1. InGa2Sb3 (I-4m2): DFT (r2SCAN) E_f -0.2 eV per atom
2. CuAu-ordered AlGaAs2: DFT (LDA) modulus of rigidity (Hill average) 42.61 GPa, Young's modulus (Voigt–Reuss–Hill average) 107.7 GPa, isotropic Poisson ratio (VRH) 0.264, polycrystalline P-wave velocity 5.388 km/s, polycrystalline shear wave velocity 3.051 km/s, Debye temperature from elastic constants 358.5 K
3. PbSrTi2O6 (P4/mmm): MACE-MPA-0+D3(BJ) (machine-learned potential) average volume per atom 12 Å^3/atom
4. NiCo2Si6(100) (Immm, orthorhombic), 7.5 Å film: WC work function φ 4.9 eV
5. Mo2W(110) (I4/mmm, tetragonal), 11.1 Å film: DFT (PBEsol) mean density of states in a window of roughly ±0.2 eV centred on EF 0.751 states/eV per atom
6. WMoO6 (P4mm, tetragonal): DFT (PBEsol) average volume per atom 14 Å^3/atom
7. Fe6ZrGe6 (P6/mmm, hexagonal): DFT (PBEsol) lattice parameter along the a axis 4.971 angstrom, c lattice constant 7.963 angstrom, crystal density 8.400 g/cm^3, ⟨dNN⟩ 2.483 angstrom, Ge–neighbour distance averaged over the 6 closest atoms 2.496 angstrom [experiment: a = 5.041, c = 8.027 Å (diffraction)]
8. ZnPt3S4O2 (Amm2, orthorhombic): DFT (PBE) average volume per atom 16 Å^3/atom
9. GaAg2Ba(11-20) (R-3m, rhombohedral), 6.9 Å film: optB88-vdW mean density of states in a window of roughly ±0.2 eV centred on EF 0.583 states/eV per atom
10. M-yttrium orthotantalate, neutral Ta vacancy defect, 24-atom cell: DFT (r2SCAN) net spin magnetic moment per cell 5 μB, maximum site-projected spin moment 1.031 μB
11. SnLa2S5 (Pbam, orthorhombic), Ga at the Sn position, 1 in 4: DFT (PBE) (remark: doubtful) mean density of states in a window of roughly ±0.4 eV centred on EF 0.153 states/eV per atom
12. zinc-blende ZnSe(110) (F-43m, cubic), 10.1 Å film: DFT (PBE) CBM depth below vacuum 4.0 eV [experiment: electron affinity = 4.12 eV ((110) face, photoemission ionisation energy minus band gap)]
13. SnGe3Si2N8 (Pm, monoclinic): DFT (PBE) average electron effective mass 0.29 m_0
14. Fe2MgO3, (001) thin film, about 13 Å thick, with Ni for the outermost Fe: DFT (PBEsol) maximum site-projected spin moment 3.618 μB
15. Sn3SeTe2 (P-3m1, trigonal), As at the Se position, 1 in 4: DFT (r2SCAN) substitutional energy 0.7 eV
16. Au3K2, (100) thin film, about 7 Å thick, with Ni for the outermost Au: DFT (PBEsol) spin polarization near EF -80.49 %, maximum site-projected spin moment 0.758 μB
17. BaCd2P2 (P-3m1), (10-11) surface, 3.4 Å film: LAK CBM depth below vacuum 2.4 eV
18. SnCaF2I2 (P4mm, tetragonal), freestanding sheet, 2 layers: rev-vdW-DF2 (remark: doubtful) CBM depth below vacuum 3.9 eV
19. LaY5Al2O12 (Cm): DFT (PBEsol) average electron effective mass 0.50 m_0
20. Zr2PbSi (Pmn21): MACE-MPA-0 (machine-learned potential) modulus of rigidity (Hill average) 42.94 GPa, Young's modulus (Voigt–Reuss–Hill average) 109.9 GPa, isotropic Poisson ratio (VRH) 0.280, polycrystalline P-wave velocity 4.169 km/s, polycrystalline shear wave velocity 2.303 km/s, Debye temperature from elastic constants 275.1 K
21. alpha-NaH2N (Fddd), neutral Na interstitial, 32-atom cell: DFT (r2SCAN) (remark: doubtful) net spin magnetic moment per cell 0.255 μB, maximum site-projected spin moment 0.007 μB
22. TaTiVC3 (I4mm, tetragonal): DFT (PBEsol) mean density of states in a window of roughly ±0.2 eV centred on EF 0.431 states/eV per atom
23. copper silver sulfide(100) (Cmcm, orthorhombic), 5.8 Å film: DFT (LDA) E_vac − E_VBM 5.7 eV
24. SnSi4C5 (Cm): GFN1-xTB (tight binding) average volume per atom 12 Å^3/atom